Calculations on Cu at the Zn position (site 3 of 4) in MgZn2O3 (space group No. 38) (on 1 of 8 sublattice sites) with DSH yield a total spin magnetic moment of the cell of 1 μB and a max. atomic spin moment m_s of 0.866 μB.
With MACE-MPA-0 (machine-learned potential), we obtain for a neutral vacancy on the Te sublattice (site 1 of 4) in BeZnTe2 (space group No. 8) (32-atom supercell, referenced to the pure elements) an E_f of 3.15 eV.
Calculations on the (110) surface of GaVO4 (space group No. 63) (slab thickness = 9.2 Å) with r²SCAN+rVV10 yield an ionization potential (IP) of 4.35 eV.
Calculations on the (10-11) surface of Na2ThP2 (space group No. 164) (slab thickness = 10.1 Å) with r²SCAN-L (remark: doubtful: it includes the strain energy of another functional's geometry) yield an E_surf of 0.55 J/m2.
With PBEsol, we obtain for a neutral Y self-interstitial in Y6UO12 (space group No. 148) (38-atom supercell) a maximum displacement of a host atom from its unrelaxed position of 0.418 Å.
With OFR2, we obtain for a neutral Ge-on-Se antisite (site 5 of 5) in Sn3Ge2Se10 (space group P-3m1) (45-atom cell, from the pure elements) (remark: doubtful: it includes the strain energy of another functional's geometry) an E_f of -0.50 eV.
Calculations on Ru2Sn3Pb (space group Fmm2) with r2SCAN yield a polycrystalline transverse sound velocity of 2.416 km/s and a Θ_D (elastic) of 294.8 K.
With PBEsol, we obtain for the (10-10) surface of Sc2S3 (space group R-3c) (3.7 Å film) an ionization potential (IP) of 6.39 eV.
With HSE06, we obtain for the (100) surface of Sc2Cu2In (space group No. 127) (slab thickness = 7.1 Å) a work function Φ of 3.52 eV.
Calculations on Cr substituting for Bi (site 1 of 2) in BiTaO4 (space group P-1) (1 in 4) with HSE06 (remark: doubtful: differences from other cells or methods may come from unequal k-meshes, smearings or other settings) yield a max. atomic spin moment m_s of 2.625 μB.
With HSE06, we obtain for Mg at the Zn position in chalcopyrite ZnGeP2 (space group No. 122) (on 1 of 8 sublattice sites) a theoretical largest energy gap near the Fermi level of 1.965 eV and a theoretical energy of the lowest unoccupied state relative to the highest occupied state of 1.965 eV. Measurements on undoped ZnGeP2 (I-42d) find a band gap of 2.0 eV (single crystal, absorption edge and electroreflectance).
With rMS-RPBEl, we obtain for La4Pt3Ni (space group No. 25) an electronic DOS in a window of about ±0.4 eV centered on the Fermi energy of 0.741 states/eV per atom.
With PET-OMAD-S (machine-learned potential), we obtain for Al2PN (space group P4/mmm) a mixing energy relative to AlN and AlP in the Fm-3m structure of 624.4 meV per atom.
Calculations on Ge at the B position (site 2 of 2) in BS2 (space group No. 14) (on 1 of 8 sublattice sites) with LDA (remark: doubtful) yield a ΔE_sub of 1.37 eV.
Calculations on Cr at the Ir position in Sc2Ir2O7 (space group No. 227) (on 1 of 8 sublattice sites) with HSE06 yield an electronic DOS in a window of about ±0.4 eV centered on the Fermi energy of 0.066 states/eV per atom, a spin polarization ratio near the Fermi energy of -95.46 %, a total spin magnetic moment of the cell of 3 μB and a max. atomic spin moment m_s of 2.572 μB.
With r2SCAN, we obtain for the (001) surface of YCoAl2 (space group No. 63) (slab thickness = 7.0 Å) an electronic DOS in a window of about ±0.2 eV centered on the Fermi energy of 0.516 states/eV per atom.
Calculations on Mg5Au4Ge (space group No. 123) with r2SCAN yield an atomic volume of 17.8 A^3/atom.
With PET-OMat-S (machine-learned potential), we obtain for Cs2Rb2KNaAs2 (space group P3m1) a polycrystalline transverse sound velocity of 1.258 km/s and a Θ_D (elastic) of 120.1 K.
With HSE12s, we obtain for HfZrVSe6 (space group No. 146) a max. atomic spin moment m_s of 1.867 μB.
With r2SCAN, we obtain for In at the Al position in Ta2AuAl (space group No. 123) (on 1 of 8 sublattice sites) a ΔE_sub of 1.41 eV.
Calculations on Sc at the Ti position in MgTi2O5 (space group No. 15) (on 1 of 12 sublattice sites) with PBEsol yield a ΔE_sub of 1.60 eV.
With r2SCAN, we obtain for the (11-20) surface of GdCuGe (space group No. 194) (slab thickness = 4.2 Å) a max. atomic spin moment m_s of 7.064 μB.
With r2SCAN, we obtain for a neutral Al vacancy (site 1 of 6) in Ru3NiAl6 (space group Amm2) (30-atom cell, from the pure elements) an E_f of 3.47 eV.
Calculations on CoAlGe (space group No. 129) with r2SCAN yield a lattice parameter along the a axis of 3.924 Å, a c of 5.482 Å, a crystallographic density D_x of 6.239 g/cm3, a nearest-neighbor distance averaged over all atoms of 2.450 Å and a minimum atomic pair distance r_min of 2.441 Å.
With PET-OMat-S (machine-learned potential), we obtain for the (10-11) surface of Ca4Pt3 (space group No. 166) (slab thickness = 8.3 Å) an E_surf of 0.69 J/m2.
With r2SCAN, we obtain for Ga5N2P2Sb (space group No. 160) a ΔH_f of -0.13 eV per atom.
Calculations on a neutral B interstitial defect in fcc Zr (27-atom supercell, referenced to the pure elements) with PET-OMAD-S (machine-learned potential) yield an E_f of -0.33 eV.
With PET-OMat-S (machine-learned potential), we obtain for HfZr3Ti4Pd4 (space group No. 107) an atomic volume of 18.1 A^3/atom.
Calculations on the (11-20) surface of NaLiBe2P2 (space group No. 164) (slab thickness = 7.3 Å) with MACE-MPA-0+D3(BJ) (machine-learned potential) yield an E_surf of 1.12 J/m2.
Calculations on Y5InSe4 (space group No. 87) with BLYP yield a theoretical E_g of 0.00 eV.
Calculations on the (001) surface of Fe2Pd5 (space group No. 15) (slab thickness = 7.0 Å) with PET-OMat-S (machine-learned potential) yield an E_surf of 1.69 J/m2.
With PBEsol, we obtain for MgAg2MnO4 (space group P2/m) a max. atomic spin moment m_s of 2.741 μB.